Fe3Co2Ir2Cu (space group P4mm), 1 + 1 superlattice | MACE-MPA-0 (machine-learned potential) | bulk modulus 201 GPa
HoCsS2 (space group R-3m) | PBEsol+SOC (remark: not the ground state) | largest spin moment on one atom 3.653 μB | largest orbital moment on one atom, in size 3.302 μB
Au4CuIn (space group Cmmm, No. 65) | PBEsol | energy of formation -0.06 eV/atom
Hg2Ge2SeS (space group Pmm2, No. 25), superlattice period 1 + 1 | PET-OMAD-S+D3(BJ) (machine-learned potential) | energy of formation -0.16 eV/atom
SrCaTi2O6 (space group P4/mmm, No. 123), superlattice period 2 + 2 | PBEsol | volume 11.6 Å³/atom
ZrTiTaVN2 (space group Pma2, No. 28), superlattice period 2 + 2 | PBEsol | density of states within about 0.4 eV of the Fermi level 0.495 states/eV per atom
WCrNi (space group Imma, No. 74) | PET-OMat-S (machine-learned potential) | volume 12.6 Å³/atom
NiAs-type SnCu | LDA | density of states within about 0.4 eV of the Fermi level 0.327 states/eV per atom
Sb2SSe2, sheet, two layers, turned 180°, Se over Se | HSE03 | computed smallest direct gap 0.837 eV
Ti2MoCu (space group P4/mmm) | BEEF-vdW | energy of formation -0.13 eV/atom
ZrCuSi (space group Pnma, No. 62) | PBEsol | density of states within about 0.4 eV of the Fermi level 0.447 states/eV per atom
Ti4CO2N (space group P4/mmm, No. 123), superlattice period 2 + 2 | HSE06 (remark: doubtful: it includes the strain energy of another functional's geometry) | energy of formation -1.96 eV/atom
GdZr2Pd2 (space group I4/mmm, No. 139) | PBEsol | volume 22.2 Å³/atom
In4HgSeTeS (space group P2/m, No. 10), superlattice period 1 + 1 | PET-MAD-S 1.6 (machine-learned potential) | elastic Debye temperature 189.0 K
SrO (space group P63/mmc) | PBEsol | volume 16.5 Å³/atom; vs experimental value: SrO (Fm-3m): volume 17.18 Å³/atom (diffraction)
MnCoFe2 (space group P4/mmm, No. 123), superlattice period 1 + 1 | LDA (remark: doubtful: it includes the strain energy of another functional's geometry) | energy of formation 0.10 eV/atom